1. Y3TaS7 (Cmcm, orthorhombic): MACE-MPA-0 (machine-learned potential) arithmetic mean of the Voigt and Reuss shear moduli 26.58 GPa, aggregate Young's modulus Y (VRH) 71.51 GPa, Voigt-Reuss-Hill Poisson ratio ν_VRH 0.345, longitudinal sound speed in the polycrystalline material 5.059 km s⁻¹, transverse sound velocity v_t of the polycrystalline aggregate 2.459 km s⁻¹, Debye temperature (elastic) 288.9 K
2. K2NiF4-type dicalcium germanate, under biaxial strain of -0.75% in the (001) plane: DFT (LDA) average volume per atom 11.3 Å³/atom [experiment: unstrained Ca2GeO4 (Pnma): volume = 14.46 Å³/atom (295 K, diffraction)]
3. Fe2Pd5Ni2Si (P4/mmm, tetragonal): PBEsol+SOC DOS near E_F (about ±0.2 eV) 1.075 states/eV per atom, largest single-site spin moment (m_max) 2.926 μ_B, largest absolute orbital contribution to an atom's magnetic moment 0.087 μ_B
4. Pd2Au3In2 (C2/m): hybrid DFT (HSE06) K_0 128 GPa
5. MgSnO2 (I4mm): rev-vdW-DF2 m_e* 0.33 m0
6. C6H4BrNO3 (P21/c, monoclinic), external pressure of 1 GPa: PBE0 calculated E_gap 3.01 eV
7. CdGeBi2 (I-42d), on the lattice of HgGeBi2: DFT (r2SCAN) calculated E_gap 0.00 eV
8. Pd5AuBi (P4/mmm, tetragonal): PET-MAD-S 1.6 (machine-learned potential) lowest q = 0 optical phonon frequency ν_opt (minus sign if imaginary) 72.49 cm^-1
9. Zr2CoPtSi2 (C2/m, monoclinic): DFT (LDA) DOS near E_F (about ±0.2 eV) 0.504 states/eV per atom
10. K2AlF6 (P-3m1, trigonal), external pressure of 15 GPa: DFT (PBEsol) DOS near E_F (about ±0.2 eV) 1.201 states/eV per atom
11. Zr2PtNiSi4 (Cmc21, orthorhombic), Cmc21 atomic arrangement with 50% mixed pairs: DFT (r2SCAN) average volume per atom 15.8 Å³/atom
12. S (elemental sulfur) (C2/c, monoclinic), ε_biax = +1.5% in the (100) plane, all other strains zero: r²SCAN+D3(BJ) calculated minimum direct band gap 2.448 eV
13. Ti3PtS8 (R-3m), +1.5% biaxial strain in the (0001) plane: GW (G0W0@HSE06) calculated minimum direct band gap 1.170 eV
14. Cd5BeS3Te3 (Cm): LAK m_e* 0.17 m0
15. Si2HCl5 (P21/c, monoclinic), external pressure of 0.5 GPa: rVV10 harmonic mean of the directional hole effective masses 2.459 m0
16. CIAs (Pmmn, orthorhombic): r²SCAN+D3(BJ) average volume per atom 34.3 Å³/atom